Computed values

Hf5ZrGa2N2 [Amm2]
functional: r2SCAN+SOC
average volume per atom: 16.4 Å³ per atom

In2AlGaN3Sb [Pm]
functional: SOGGA11
average volume per atom: 17.0 Å³ per atom

Cs2PoI6 [I4/m], (001) in-plane biaxial strain of +4.5%
functional: BLYP+D3
calculated minimum direct band gap: 1.451 eV

Mg3BN3 [P4/mmm]
functional: PET-OMAD-S (machine-learned potential)
single-crystal elastic constant C44: 38.60 GPa
Poisson's ratio (Voigt–Reuss–Hill average): 0.282
polycrystalline P-wave velocity: 8.530 km s⁻¹
polycrystalline shear wave velocity: 4.698 km s⁻¹
Debye temperature derived from elastic moduli: 707.6 K

Pb2HgSeTe2 [P1]
functional: HSE12s
calculated minimum direct band gap: 1.324 eV
hole effective mass (harmonic mean over directions): 0.332 m0

SrPdCuGe2 [I-4m2], at 16 GPa
functional: DFT-PBEsol
lowest optical phonon frequency at Γ (imaginary shown as negative): 68.78 cm-1

LuAsS2 [Cm]
functional: DFT-r2SCAN
static dielectric constant: 11.1

YAuSn [P63mc]
functional: SevenNet-l3i5 (machine-learned potential)
lowest optical phonon frequency at Γ (imaginary shown as negative): 57.84 cm-1

Cs2AgCl7 [I4/mmm], under uniaxial strain of +2.4% in the [001] direction
functional: DFT-r2SCAN
E_strained − E_unstrained: 1.854 meV atom⁻¹
uniaxial normal stress (compression negative): 0.755 GPa

Mo2GaC [R3m]
functional: DFT (LDA)
average DOS within approximately ±0.2 eV of the Fermi level: 0.542 states/eV per atom
mean Fermi speed: 4.412 10⁵ m/s

NaLiZnSiSe4 [Pc]
functional: DFT-HSE06
effective mass of electrons: 0.29 m0

Nb3B4 [Immm]
functional: r2SCAN+SOC
average volume per atom: 10.5 Å³ per atom
measured: volume = 10.97 Å³/atom (diffraction)

GaP [P63/mmc], under 2 GPa pressure
functional: optB88-vdW
calculated bandgap energy: 0.00 eV
measured: GaP (cubic, F-43m) at ambient pressure: band gap = 2.26 eV (300 K)

NiAl2 [Cmcm]
functional: DFT-PBEsol
resistivity ρ at 300 K: 16.5 μΩ-cm

NaTlS [P3m1]
functional: PBEsol+D3(BJ)
E_f: -0.79 eV/atom

NaZnSeH [R-3m]
functional: DFT-r2SCAN
effective mass of electrons: 0.21 m0